First-principles data

According to DFT (PBE), CdZnSeS [Pmm2, no. 25] ((001)-plane biaxial strain: -2%) has an a of 3.994 angstrom, a cell length b of 4.041 angstrom, a c-axis lattice parameter of 6.029 angstrom, a ρ_calc of 4.929 g/cm3, an avg. NN distance rNN of 2.449 angstrom and a minimum first-shell distance around Zn of 2.383 angstrom.

According to DFT (PBEsol), In2AlN3 [Cmc21, no. 36] ((100)-plane biaxial strain: +1.5%) has a distance from In to its farthest first-shell neighbor of 2.204 angstrom and an out-of-plane strain normal to (100) of -1.132 %.

According to rev-vdW-DF2, SiSe2 [P-3m1, no. 164] has a volume per atom of 21.6 A^3/atom. As measured, SiSe2 (Ibam) has a volume of 28.25 Å³/atom (diffraction).

According to PET-OMAD-S (machine-learned potential), Rb2PbCl6 [Fm-3m] has a volume per atom of 29.5 A^3/atom. Experimentally, it has a volume of 29.46 Å³/atom (diffraction).

According to PBEsol+U, brannerite-type MnV2O6 has a maximum site-projected spin moment of 4.404 Bohr magnetons.

According to DFT (PBE), SnGeSi2O8 [C2, no. 5] (+2% uniaxial deformation along [100], cell otherwise fixed) has an avg. NN distance rNN of 1.683 angstrom, a minimum first-shell distance around O of 1.646 angstrom and a distance from O to its farthest first-shell neighbor of 1.771 angstrom.

At the MACE-MPA-0 (machine-learned potential) level, Sr2AlNbO6 [P4/mmm, no. 123] shows an elastic modulus C44 of 97.08 GPa.

At the DFT (PBEsol) level, ZrTiN2 [P4/mmm, no. 123] (P = 6 GPa) shows a ΔV/V0 of -2.058 %.

At the MACE-MPA-0 (machine-learned potential) level, cubic perovskite SrZrO3 (at 5 GPa, starting from the Pm-3m structure) shows a volume per atom of 14.3 A^3/atom. In experiments on SrZrO3 (Pnma) at ambient pressure, the volume is 13.79 Å³/atom (diffraction).

According to DFT (PBEsol), Ga3Te4 [Fd-3m, no. 227] has a ν_VRH of 0.399.

According to vdW-DF, ScAlO3 [R32, no. 155] (-2% uniaxial deformation along [0001]) has a calculated smallest direct gap of 4.371 eV.

According to r²SCAN+SOC, YAl2 [Fd-3m, no. 227] has an average DOS within approximately ±0.2 eV of the Fermi level of 0.576 states/eV per atom.

At the DFT-LDA level, GaBP2 [P-4m2, no. 115] (remark: doubtful: the gap is so narrow that the bands may be inverted) shows a direction-averaged hole mass mh (harmonic mean) of 0.242 m_0.

At the vdW-DF level, MgLi2 [Fd-3m, no. 227] shows an enthalpy of formation of -0.01 eV atom⁻¹.

According to PET-OMat-S (machine-learned potential), Mn3FePt12 [P4/mmm] has a lowest optical phonon frequency at Γ (imaginary shown as negative) of 45.26 1/cm.

According to r2SCAN meta-GGA, wurtzite CdTe [P63mc] has a Voigt–Reuss–Hill shear modulus of 13.66 GPa, an aggregate Young's modulus Y (VRH) of 36.80 GPa, an elastic modulus C11 of 59.49 GPa, an elastic modulus C12 of 32.89 GPa and an elastic modulus C13 of 27.07 GPa. In the lab, CdTe (F-43m) shows a shear modulus of 14 GPa (polycrystal, 298 K). In the lab, CdTe (zincblende, F-43m) shows a Young's modulus of 37 GPa.

According to PW91, a sheet of W2Se3S (+1% biaxial strain in its plane) (remark: doubtful) has an electron affinity (EA) of 3.71 eV.

According to PBE+rVV10L, Mn6IrCoN2 [Fm-3m, no. 225] has a net magnetization of 0.94 μB/atom.

At the SevenNet-0 (machine-learned potential) level, InGaPAs [I212121, no. 24] (-1% uniaxial deformation along [010]) shows a volume per atom of 24.8 A^3/atom.

According to PET-OMat-S (machine-learned potential), Al4P2AsSb [Cm, no. 8] has a Voigt–Reuss–Hill shear modulus of 38.89 GPa, an aggregate Young's modulus Y (VRH) of 97.93 GPa, a ν_VRH of 0.259, a HV (empirical estimate) of 5.873 GPa, a longitudinal sound velocity vl (polycrystalline) of 6.089 km/s and a shear sound speed (polycrystalline) of 3.473 km/s.

At the WC level, TlGaBi2 [P4/mmm, no. 123] (P = 1.5 GPa) (remark: doubtful) shows an average DOS within approximately ±0.2 eV of the Fermi level of 0.454 states/eV per atom.

At the PET-OMat-S (machine-learned potential) level, Ga3PAs2 [P3m1, no. 156] shows a volume per atom of 22.8 A^3/atom.

At the PBE0 level, B4N3As [P-6m2, no. 187] (remark: doubtful) shows a calculated electronic band gap of 0.96 eV.

According to DFT (PBE), W3Al [Immm, no. 71] has an average DOS within approximately ±0.2 eV of the Fermi level of 0.672 states/eV per atom and a mean carrier speed at the Fermi energy of 3.971 10⁵ m/s.